DFT results

In the lab, In2S6Zn3 (P3m1) shows a band gap of 2.8 eV (optical absorption). LC-ωPBE gives trigonal In2S6Zn3 (P3m1) (using the r2SCAN-rVV10 relaxed structure) a calculated smallest valence-to-conduction band separation at the same k-point of 5.09 eV.

As measured, Cr3B4 (Immm) has a = 2.952, b = 2.986, c = 13.02 Å (diffraction, on the paper's own axes). LDA predicts that Cr3B4 (Immm) has an a of 2.898 Å, a unit-cell parameter b of 2.859 Å and a unit-cell edge length c of 12.830 Å.

In the lab, Zr (P63/mmc) shows a = 3.232, c = 5.148 Å (α, hP2, 298 K). HSE06+D3 gives alpha-Zr (P63/mmc) an a of 3.185 Å and a unit-cell edge length c of 5.041 Å.

Experiment gives KCl (Fm-3m) a C44 of 6.3 GPa (cubic, single crystal). rev-vdW-DF2 predicts that sylvite (muriate of potash) has a stiffness matrix element C33 of 47.8 GPa, a stiffness matrix element C44 of 6.3 GPa and a stiffness matrix element C66 of 6.3 GPa.

Experiment gives MgAl2O4 (Fd-3m) a static permittivity of 8.4 (spinel, single crystal, 100 Hz to 100 kHz). RPBE gives magnesium aluminium oxide spinel (Fd-3m) a static k value of 9.

In the lab, Mg2Si (Fm-3m) shows a static permittivity of 20. PBE0 predicts that antifluorite dimagnesium silicide has a static k value of 20.

r2SCANh predicts that rhombohedral B8Ce15N25 (R-3c) has a formation energy from the elements of -1.6 eV/atom.

When UB2 (P6/mmm) is measured, the formation enthalpy is -164.43 kJ/mol (298 K). PBE0 gives AlB2-type uranium diboride a formation energy from the elements of -0.7 eV/atom.

r2SCAN+rVV10 gives monoclinic B3Ba6S12Sb (P21/c) a cohesive energy E_coh of 4.94 eV/atom.

Measurements on MnS (F-43m) find a = 5.61 Å (zincblende, red form). PBE+D3 gives beta-manganous sulfide (remark: D3 may have made this false) an a of 5.374 Å.

In experiments on CdO (Fm-3m), the band gap is 0.8 eV (rock-salt, 298 K, indirect). LDA gives CdO (Fm-3m) a calculated band-gap energy of 0.0 eV.

HSE06 gives B2 AuY (Pm-3m) a formation energy from the elements of -0.9 eV/atom.